compound, space group, case, functional, remark, result, lab value
TiTa3C2Ge2, P3m1, -, optB86b-vdW, -, density of states within about 0.2 eV of the Fermi level 0.449 states/eV per atom, -
FeV2S6, C2/m, "+2% uniaxial strain along [010], other dimensions held", rev-vdW-DF2, -, "density of states within about 0.2 eV of the Fermi level 0.399 states/eV per atom; energy relative to the unstrained cell 3.218 meV/atom; uniaxial stress, positive in tension 2.980 GPa", -
Co5GaAl4, P4/mmm, -, DFT (LDA), -, density of states within about 0.2 eV of the Fermi level 0.511 states/eV per atom, -
CoPtNi2Si4, I4mm, on the lattice of CoPtNi2Al4, MS-B86bl, -, density of states within about 0.2 eV of the Fermi level 0.390 states/eV per atom, -
Fe3NiO6, Cmmm, -1.5% uniaxial strain along [001], MS0, -, density of states within about 0.2 eV of the Fermi level 0.163 states/eV per atom; spin polarisation near the Fermi level -22.23 %; largest spin moment on one atom 4.016 μB, -
CoRhV2, P4/mmm, -, optB88-vdW, -, density of states within about 0.2 eV of the Fermi level 1.164 states/eV per atom; mean Fermi velocity 3.159 10⁵ m/s, -
Au7Co, Fm-3m, -, DFT (PBEsol), not the ground state, density of states within about 0.2 eV of the Fermi level 0.822 states/eV per atom; spin polarisation near the Fermi level -57.40 %; largest spin moment on one atom 1.818 μB, -
Cu2Pt3, R-3m, at 5 GPa, HISS, -, density of states within about 0.2 eV of the Fermi level 0.414 states/eV per atom, -
VMoS2Se2, R3m, -, rev-vdW-DF2, -, density of states within about 0.2 eV of the Fermi level 0.287 states/eV per atom; spin polarisation near the Fermi level -44.51 %; largest spin moment on one atom 0.738 μB, -
GaTi2N, R-3m, -, PBEsol+SOC, -, density of states within about 0.2 eV of the Fermi level 0.436 states/eV per atom, -
Ru2La2MgLiSi4, C222, +3% biaxial strain in the (001) plane, DFT (r2SCAN), -, "density of states within about 0.2 eV of the Fermi level 0.732 states/eV per atom; energy relative to the unstrained cell 17.41 meV/atom; mean in-plane stress, positive in tension 4.759 GPa", -
ZnHfNbC, P2/m, -, optB88-vdW, -, density of states within about 0.2 eV of the Fermi level 0.574 states/eV per atom, -
Yb2AgAuIn4, Amm2, +1.5% uniaxial strain along [010], DFT (r2SCAN), "doubtful: the average over energy may be far from the value at the Fermi level itself, and can even change the other way", density of states within about 0.2 eV of the Fermi level 2.215 states/eV per atom, -
CuGe2P3, Imm2, -, DFT (LDA), -, density of states within about 0.2 eV of the Fermi level 0.087 states/eV per atom; shear modulus (Hill average) 55.44 GPa; Young's modulus (Hill average) 138.8 GPa; Poisson's ratio (Hill average) 0.252; longitudinal speed of sound in a polycrystal 6.084 km/s; transverse speed of sound in a polycrystal 3.505 km/s, -
Ag2Lu, P6/mmm, on the lattice of LuIn2, WC, -, density of states within about 0.2 eV of the Fermi level 0.738 states/eV per atom; mean Fermi velocity 5.373 10⁵ m/s, -
Pd5GeP, P4/mmm, on the lattice of Pd5SnP, vdW-DF3-opt2, -, density of states within about 0.2 eV of the Fermi level 0.479 states/eV per atom, -
Nb7Ta2, C2/m, at 8 GPa, HSE12s, -, density of states within about 0.2 eV of the Fermi level 1.131 states/eV per atom, -
Zr2Ti2O, P4/mmm, -, DFT (LDA), -, density of states within about 0.2 eV of the Fermi level 1.132 states/eV per atom, -
6R-TaSe2, -, -, DFT (LDA), -, density of states within about 0.2 eV of the Fermi level 0.641 states/eV per atom, -
CoLaGe3, I4mm, +2% biaxial strain in the (001) plane, rSCAN, -, density of states within about 0.2 eV of the Fermi level 0.394 states/eV per atom, -
Al4In2LuY, P4/mmm, -, DFT (r2SCAN), -, density of states within about 0.2 eV of the Fermi level 0.359 states/eV per atom; shear modulus (Hill average) 58.34 GPa; Young's modulus (Hill average) 138.7 GPa; elastic constant C11 152.2 GPa; elastic constant C12 40.37 GPa; elastic constant C13 33.35 GPa, -
L12 Mn3Ge, Pm-3m, +1.6% biaxial strain in the (111) plane, GAM, -, "density of states within about 0.2 eV of the Fermi level 1.159 states/eV per atom; mean Fermi velocity 2.882 10⁵ m/s; spin polarisation near the Fermi level -62.31 %; largest spin moment on one atom 3.721 μB; energy relative to the unstrained cell 2.112 meV/atom; mean in-plane stress, positive in tension 2.175 GPa", "unstrained Mn3Ge (Pm-3m): ordered moment = 0.87 μB (powder, for Mn, saturation magnetisation per Mn)"
Pb2Ir, Fm-3m, -, LAK, -, density of states within about 0.2 eV of the Fermi level 0.416 states/eV per atom; mean Fermi velocity 7.436 10⁵ m/s, -
Nb4RuAlC2, P-6m2, -, DFT (r2SCAN), -, density of states within about 0.2 eV of the Fermi level 0.453 states/eV per atom, -
CdSn2Se2Te, Fmm2, on the lattice of GeSn2Se2Te, OFR2, -, density of states within about 0.2 eV of the Fermi level 0.200 states/eV per atom, -
YAs, Pm-3m, on the lattice of YSb, DFT (LDA), -, density of states within about 0.2 eV of the Fermi level 0.597 states/eV per atom, -
WZrS3Se, Pm, "+4.5% uniaxial strain along [001], other dimensions held", rev-vdW-DF2, -, "density of states within about 0.2 eV of the Fermi level 0.625 states/eV per atom; energy relative to the unstrained cell 17.37 meV/atom; uniaxial stress, positive in tension 5.884 GPa", -
Cu4NaS4, P-3m1, -, DFT (LDA), -, density of states within about 0.2 eV of the Fermi level 0.252 states/eV per atom, -
Au6La2Si, P-3m1, -, DFT (PBEsol), -, density of states within about 0.2 eV of the Fermi level 0.518 states/eV per atom; shear modulus (Hill average) 20.56 GPa; Young's modulus (Hill average) 58.13 GPa; elastic constant C11 130.6 GPa; elastic constant C12 89.72 GPa; elastic constant C13 109.1 GPa, -
Ge4SiC5, R3m, at 8 GPa, OFR2, -, density of states within about 0.2 eV of the Fermi level 0.188 states/eV per atom, -
Ir2FeW, P4/mmm, -, hybrid DFT (HSE06), -, density of states within about 0.2 eV of the Fermi level 0.298 states/eV per atom; mean Fermi velocity 5.530 10⁵ m/s; shear modulus (Hill average) 237.5 GPa; Young's modulus (Hill average) 585.4 GPa; elastic constant C11 587.5 GPa; elastic constant C12 247.5 GPa, -
Mo3Ti4, Cm, -1% biaxial strain in the (010) plane, DFT (r2SCAN), -, "density of states within about 0.2 eV of the Fermi level 1.085 states/eV per atom; energy relative to the unstrained cell 2.834 meV/atom; mean in-plane stress, positive in tension -2.837 GPa", -